Simulation summary

crystal; space group; case; measured; functional; remark; result
K2PbSSe; P21/m; -; -; r2SCAN meta-GGA; -; average nearest-neighbor distance around Se (CN = 2) 2.889 angstrom
AgPbTeF; P4/nmm; -; -; evGW@r2SCAN; -; calculated band gap Eg 1.31 eV
ordered Ta0.8Nb0.2N; P-6m2; -; -; DFT-LDA; -; mean atomic volume 10.5 Å³ per atom
Cu3Sn; P63/mmc; -2% biaxial strain in the (0001) plane; -; GGA-PBEsol; -; mean in-plane stress (negative in compression) -3.235 GPa
HfS; I41md; -3% biaxial strain in the (001) plane; -; BEEF-vdW; without LO-TO splitting; ω_max(Γ) 361 cm^-1
chalcopyrite-type CuPN2; -; +2.25% uniaxial strain along [110]; -; r2SCAN50; -; calculated min. direct gap 7.052 eV
AlNbO4; Cmmm; +3% uniaxial strain along [100]; -; SCAN+rVV10; -; mean atomic volume 10.5 Å³ per atom
Au5Cu; P4/mmm; -; -; MACE-MPA-0 (machine-learned potential); -; mean atomic volume 17.1 Å³ per atom
AuSnBi; F-43m; -; -; PBEsol+SOC; -; mean atomic volume 26.6 Å³ per atom
YAl; Pm-3m; -; -; DFT-LDA; -; mean atomic volume 22.0 Å³ per atom
bulk Janus 3R-MoSSe; -; at 6 GPa; -; HSE06+D3(BJ); -; calculated min. direct gap 2.345 eV
MgNiO2; I41/amd; +1% biaxial strain in the (001) plane; -; OFR2; not the ground state; largest atomic spin magnetic moment 1.618 μ_B
SrCaZrPbO6; R3; -; -; r2SCAN meta-GGA; -; mean atomic volume 14.0 Å³ per atom
BaRhIrSi2; I-4m2; -; -; r2SCAN meta-GGA; -; "average DOS within approximately ±0.2 eV of the Fermi level 0.224 states/eV per atom; unscreened plasma energy averaged over polarisation directions 3.247 eV; ωp (basal plane) 2.796 eV; directionally averaged resistivity–mean free path product 30.51 10⁻¹⁶ Ω m²; product of resistivity and electron mean free path in the ab plane 36.26 10⁻¹⁶ Ω m²"
MnFeIr2; I-4m2; -; -; WC; -; "average DOS within approximately ±0.2 eV of the Fermi level 1.141 states/eV per atom; average band velocity magnitude at EF 2.974 10⁵ m/s; spin polarisation in the vicinity of the Fermi level -2.96 %; largest atomic spin magnetic moment 2.478 μ_B"
PdIn2; Fm-3m; -; -; GGA-PBEsol; -; compression modulus 91 GPa
Sr2AlO3H; I4mm; -3% biaxial strain in the (110) plane; -; GGA-PBEsol; -; mean atomic volume 12.1 Å³ per atom
Ti4BN3; Pm-3m; -; -; DFT-LDA; -; lowest zone-center optical phonon frequency (negative if imaginary) 280.4 cm^-1
Ag8CuNi; Cmmm; -; -; HSE12s; -; calculated band gap Eg 0.00 eV
Cu4ZrS4; I-42m; -; -; HISS; -; calculated min. direct gap 3.352 eV
AuPd2Sn; P3m1; -; -; HSE06 hybrid DFT; doubtful: it includes the strain energy of another functional's geometry; heat of formation -0.08 eV per atom
Sn3PbS3Se; Cm; -; -; GGA-PBEsol; -; "density ρ 6.184 g cm⁻³; mean nearest-neighbor separation 2.854 angstrom; unit cell dimension a 13.68 angstrom; b-axis length 4.122 angstrom; c-axis lattice parameter 7.143 angstrom; conventional unit-cell parameter β 99.94 °"
WPtAu; I4mm; -; -; GGA-PBEsol; -; "C13 192.6 GPa; C33 347.2 GPa; C44 87.94 GPa; unscreened plasma energy averaged over polarisation directions 5.960 eV; ωp (basal plane) 6.323 eV; directionally averaged resistivity–mean free path product 9.475 10⁻¹⁶ Ω m²"
MgLa4Al; P4/mmm; -; -; PET-MAD-S 1.6 (machine-learned potential); doubtful: it relaxed to a cell whose proportions differ from the given one's by over 8%; heat of formation -0.17 eV per atom
MgW2Si2; P4/mbm; -; -; PET-OMat-S (machine-learned potential); -; "G_VRH 97.42 GPa; Young's modulus (Voigt–Reuss–Hill average) 246.1 GPa; C11 262.3 GPa; C12 89.15 GPa; C13 135.9 GPa; C33 342.6 GPa"
ordered In0.4Al0.6P; I-4m2; -; -; PBE0; -; θD^el 420.2 K
Be2SnZn2Se5; Imm2; -; -; MGGAC; -; hole effective mass (harmonic mean over directions) 0.693 m₀
AlAgZn; P-6m2; -; -; GGA-PBEsol; -; heat of formation 0.08 eV per atom
ZrPtGe; F-43m; -; -; r2SCAN meta-GGA; -; electron effective mass 1.10 m₀
Mg2Pd3Si; R-3m; -; -; GGA-PBEsol; -; compression modulus 134 GPa
Rh3AuZn2; P4/mmm; -; -; SOGGA; -; mean atomic volume 13.7 Å³ per atom
hcp Cd; -; at 3 GPa; Cd (P63/mmc) at ambient pressure: volume 21.59 Å³/atom (diffraction); SOGGA; -; mean atomic volume 19.8 Å³ per atom